hexagonal vanadium digermanide (space group P6₂22) (+1.2% (112̄0) biaxial strain) was studied in r2SCAN, where its density of states within about 0.2 eV of the Fermi level equals 0.600 states/eV per atom, its energy relative to the unstrained cell equals 4.376 meV/atom and its mean in-plane stress, positive in tension equals 4.121 GPa.
In2Ga2AsSb3 (space group R-3m) (-2.25% uniaxial strain along [0001]) was studied in r2SCAN-L, where its volume equals 24.8 Å³/atom.
Within MS-PBEl, trigonal AsIn₃Sb₂ (space group P3̄m1) (P3̄m1-type order, 17% pairs of dissimilar atoms) (remark: doubtful: it includes the strain energy of another functional's geometry) is found to have a formation energy of -0.01 eV/atom.
Within HLE17, orthorhombic selenium (space group Cmcm) is found to have a median energy of the optical transitions of 2.681 eV.
monoclinic Ba₂MnO₈P₂ (space group C2/m) (-1.6% (001) biaxial strain) was studied in r2SCAN, where its volume equals 16.1 Å³/atom. Experimentally, unstrained Ba2MnO8P2 (P21/c) has a volume of 14.89 Å³/atom (diffraction).
Within HSE03, monoclinic Fe₂Mn (space group C2/m) (uniaxial strain ∥ [010]: +3%, transverse dimensions constant) is found to have a magnetic moment of 0.00 μB/atom.
cubic InPd₃ (space group Fm3̄m) was studied in LDA, where its volume equals 15.3 Å³/atom.
Within SevenNet-l3i5 (machine-learned potential), monoclinic Cd₃Cu₃S₃Se₂Te (space group Cm) (remark: without LO-TO splitting) is found to have a highest zone-center phonon of 299 cm-1.